A neutral tantalum monovacancy (VTa) in tantalum tungsten molybdenum selenide (Ta2WMoSe8) (No. 187) (36-atom supercell) was studied in r2SCAN+rVV10, where its density of states N(E) averaged over approximately EF ± 0.4 eV equals 0.338 states/eV per atom.

Within optB88-vdW, Cu substituting for Ag (next to 9 Ag and 5 Sc) in Sc2Ag3 (I4/mmm) (1 in 15) is found to have a density of states N(E) averaged over approximately EF ± 0.4 eV of 0.736 states/eV per atom.

Measurements on In0.75Ga0.25P (P63mc) find a band gap of 1.6 eV (nanostructure, 10 K, photoluminescence assigned to band-to-band emission). ordered In0.75Ga0.25P (No. 160) was studied in HSE06, where its calculated largest Eg near the Fermi energy equals 1.312 eV and its calculated HOMO-LUMO gap equals 1.312 eV.

Within r2SCAN, a hafnium atom occupying a scandium lattice site (HfSc) in intermetallic Sc2PdAu (No. 123) (substitution level 1/16) is found to have a density of states N(E) averaged over approximately EF ± 0.4 eV of 0.701 states/eV per atom.

Within PBEsol, neutral interstitial oxygen (O_i) in titanium manganese oxide (TiMn2O6) (No. 162) (27 atoms per supercell, pure elements as reference) (remark: not the ground state) is found to have a defect formation enthalpy ΔHf of 3.14 eV.

A chlorine atom occupying a selenium lattice site (ClSe) in stannite Cu2HgSnSe4 (No. 121) (substitution level 1/16) was studied in r2SCAN, where its lattice constant a equals 5.854 Å, its c lattice constant equals 11.59 Å, its ⟨d⟩ from the doped site to its 4 NNs equals 2.702 Å and its ΔV_atom/V_atom equals 0.520 %.

A tantalum atom occupying a niobium lattice site (TaNb) (6-fold site) in NbSeO5 (No. 1) (substitution level 1/4) was studied in rev-vdW-DF2, where its calculated largest Eg near the Fermi energy equals 2.817 eV and its calculated HOMO-LUMO gap equals 2.817 eV.

Within PBEsol+DMFT, a chromium atom occupying an aluminum lattice site (CrAl) in L10 MnAl (substitution level 1/16) is found to have a largest paramagnetic-state d-shell local moment at long times of 2.541 Bohr magnetons and a largest unscreened (instantaneous) d-shell local moment of 2.964 Bohr magnetons.